{"compound": "KSnAs", "space_group": "#186", "method": "DFT-HSE06", "calculated band-gap energy [eV]": 1.0, "measured": "band gap 0.65 eV (powder, diffuse reflectance)"}
{"compound": "K₃ZnH₅", "space_group": "#140", "method": "r²SCAN+rVV10", "calculated band-gap energy [eV]": 4.1}
{"compound": "orthorhombic Ca₂Sn", "method": "DFT-HSE06", "calculated band-gap energy [eV]": 0.4, "measured": "band gap 0.9 eV (PbCl2 type)"}
{"compound": "Mg₂SbN₃", "space_group": "#12", "method": "DFT-HSE06", "calculated band-gap energy [eV]": 3.5}
{"compound": "CsRbSeO₄", "space_group": "#164", "method": "DFT-r2SCAN", "calculated band-gap energy [eV]": 4.8}
{"compound": "Pb(OH)₂", "space_group": "#15", "method": "r²SCAN+rVV10", "calculated band-gap energy [eV]": 3.2}
{"compound": "CsHgSb", "space_group": "#194", "method": "r²SCAN+rVV10", "calculated band-gap energy [eV]": 0.0}
{"compound": "CsSb₃O₄I₂", "space_group": "#1", "method": "DFT-HSE06", "calculated band-gap energy [eV]": 3.0}
{"compound": "RbGeI₃", "space_group": "#19", "method": "DFT-HSE06", "calculated band-gap energy [eV]": 2.8}
{"compound": "MgGaCl₃", "space_group": "#161", "method": "DFT-HSE06", "calculated band-gap energy [eV]": 4.9}
{"compound": "SbAsO₄", "space_group": "#11", "method": "HSE06+D3", "calculated band-gap energy [eV]": 4.8}
{"compound": "CrPSe₃", "space_group": "#12", "method": "r²SCAN+rVV10", "calculated band-gap energy [eV]": 0.0}
{"compound": "LiAsP₂O₇", "space_group": "#2", "method": "DFT-r2SCAN", "calculated band-gap energy [eV]": 4.3}
{"compound": "BaCdPb₃", "space_group": "#107", "method": "DFT-r2SCAN", "calculated band-gap energy [eV]": 0.0}
{"compound": "ordered Rb₀.₅K₀.₅TaO₃", "space_group": "#160", "method": "DD-r²SCANH with spin-orbit coupling", "calculated band-gap energy [eV]": 4.3}
{"compound": "Rb₂PdO₂", "space_group": "#71", "method": "DFT-PBEsol", "calculated band-gap energy [eV]": 1.2}
{"compound": "HgZnAsO₄", "space_group": "#2", "method": "DFT-HSE06", "calculated band-gap energy [eV]": 3.3}
{"compound": "CaCuBeSi₂", "space_group": "#119", "method": "r²SCAN+rVV10", "calculated band-gap energy [eV]": 0.0}
{"compound": "MoTcRh₂", "space_group": "#25", "method": "DFT-r2SCAN", "calculated band-gap energy [eV]": 0.0}
{"compound": "CrMn₂P₁₂", "space_group": "#15", "method": "DFT-HSE06", "calculated band-gap energy [eV]": 0.9}
{"compound": "Ti₂MoSn", "space_group": "#63", "method": "DFT-r2SCAN", "calculated band-gap energy [eV]": 0.0}
{"compound": "CdZnGe2O6", "space_group": "P-3", "method": "DFT-HSE06", "calculated band-gap energy [eV]": 3.6}
{"compound": "BaIn₂Se₄", "space_group": "#62", "method": "DFT-HSE06", "calculated band-gap energy [eV]": 1.2, "measured": "BaIn2Se4 (Fddd): band gap 2.62 eV (single crystal, 11 K, optical energy gap)"}
{"compound": "NaBa₂NH₂", "space_group": "#164", "method": "G0W0 with spin-orbit coupling", "calculated band-gap energy [eV]": 2.3}
{"compound": "Ga₂GeS₅", "space_group": "#5", "method": "DFT-r2SCAN", "calculated band-gap energy [eV]": 2.5}
{"compound": "ordered LiBr₀.₅Cl₀.₅O₂", "space_group": "#8", "method": "DFT-HSE06", "calculated band-gap energy [eV]": 4.0}
{"compound": "LuAlF6", "space_group": "Pn-3", "method": "DFT-HSE06", "calculated band-gap energy [eV]": 9.7}
{"compound": "Pt₂Ga₂Sn", "space_group": "#164", "method": "DFT-PBEsol", "calculated band-gap energy [eV]": 0.0}
{"compound": "2H-PbI₂", "method": "DFT-HSE06", "calculated band-gap energy [eV]": 2.9, "measured": "band gap 2.34 eV (298 K)"}
{"compound": "MgGeTe₂", "space_group": "#166", "method": "HSE06+D3", "calculated band-gap energy [eV]": 0.5}
{"compound": "BaHgO₂", "space_group": "#166", "method": "DFT-HSE06", "calculated band-gap energy [eV]": 4.0}
{"compound": "suolunite (Ca₂Si₂O₅(OH)₂·H₂O)", "space_group": "#43", "method": "DFT-r2SCAN", "calculated band-gap energy [eV]": 6.0}